Crystal	Space group	Case	observed	Theory	Remark	Result
BiO2	C2/c	+3% uniaxial strain along [001]	unstrained BiO2 (C2/c): optical gap 2.0 eV (at an unstated temperature)	optB86b-vdW	-	calculated smallest direct gap 1.393 eV
SiGe	C2/m	at 2 GPa	-	PBEsol	-	calculated smallest direct gap 0.738 eV
LuNbO4	P21/c	-	-	r2SCAN	-	calculated smallest direct gap 2.530 eV
AgZn$_2$InO$_4$	I$\bar{4}$2m	-	-	r2SCAN+rVV10	doubtful: the gap is so narrow that the bands may be crossed or inverted	calculated smallest direct gap 0.031 eV
AlBN$_2$	R3m	+1% biaxial strain in the (0001) plane	-	HSE06	-	calculated smallest direct gap 5.345 eV
BaSr$_2$Bi$_2$	P$\bar{3}$m1	on the lattice of BaSr2Sb2	-	HSE06	-	calculated smallest direct gap 1.104 eV
GaAlB$_2$P$_4$	Amm2	-1% biaxial strain in the (001) plane	-	revM06	-	calculated smallest direct gap 2.728 eV; energy relative to the unstrained cell 2.448 meV/atom; mean in-plane stress, positive in tension -2.382 GPa
Hf2N2S	P63/mmc	-	-	HISS	-	calculated smallest direct gap 3.422 eV
Cu$_2$HgSiSe$_2$Te$_2$	C2	-	-	MGGAC	-	calculated smallest direct gap 0.759 eV
rock-salt MgSe	Fm-3m	-1% biaxial strain in the (001) plane	unstrained MgSe (zincblende, F-43m): band gap 4.0 eV	QSGW	-	calculated smallest direct gap 4.638 eV
Ca$_4$Bi$_6$O$_{13}$	Amm2	at 20 GPa	Ca4Bi6O13 (Amm2) at ambient pressure: band gap 2.82 eV (powder, diffuse reflectance)	DD-r2SCANH	-	calculated smallest direct gap 3.184 eV
Rb$_2$ZrClI$_3$Br$_2$	Cm	-	-	HISS	-	calculated smallest direct gap 3.383 eV
Ga$_2$SSe$_2$	Imm2	-1% biaxial strain in the (001) plane	-	PBEsol	-	calculated smallest direct gap 1.320 eV
KNaCs2Se2	P4mm	-	-	r2SCAN0	-	calculated smallest direct gap 3.232 eV; median energy of the optical transitions 6.831 eV
LiTiNO	P$\bar{6}$m2	on the lattice of LiZrNO	-	HSE06	-	calculated smallest direct gap 1.485 eV
Ge4SSeTe2	R3m	at 4.5 GPa	-	TASK	-	calculated smallest direct gap 0.367 eV